{"formula": "B4N3Sb", "sg": "P3m1, no. 156", "xc": "LDA", "theoretical band-gap energy [eV]": 0.00}
{"formula": "HfO3Pb", "sg": "R3m, no. 160", "xc": "HSE06", "theoretical band-gap energy [eV]": 4.11, "experiment": "HfO3Pb (perovskite, Pbam): band gap = 3.4 eV (optical measurement)"}
{"formula": "Ti2CS", "sg": "P63/mmc", "case": "at 2 GPa", "xc": "LDA", "theoretical band-gap energy [eV]": 0.00, "experiment": "Ti2CS (MAX phase, P63/mmc) at ambient pressure: band gap = 0 eV (a metal, no gap)"}
{"formula": "Co5FeMnPt", "sg": "Pmmm, no. 47", "case": "-1% strain applied along the [010] axis", "xc": "PBE", "theoretical band-gap energy [eV]": 0.00}
{"formula": "cubic AlCs3F6", "case": "-0.5% strain applied along the [110] axis", "xc": "PBE0@PBE", "theoretical band-gap energy [eV]": 9.58}
{"formula": "Al5InN6", "sg": "Cm, no. 8", "xc": "PBE", "theoretical band-gap energy [eV]": 2.71}
{"formula": "Ga2MgS2Se2", "sg": "C2, no. 5", "case": "(001)-plane biaxial strain: +2.25%", "xc": "HSE06@PBE", "theoretical band-gap energy [eV]": 3.13}
{"formula": "TaCo2", "sg": "Fd-3m", "case": "+0.5% biaxial strain in the (111) plane", "xc": "r2SCAN", "theoretical band-gap energy [eV]": 0.00}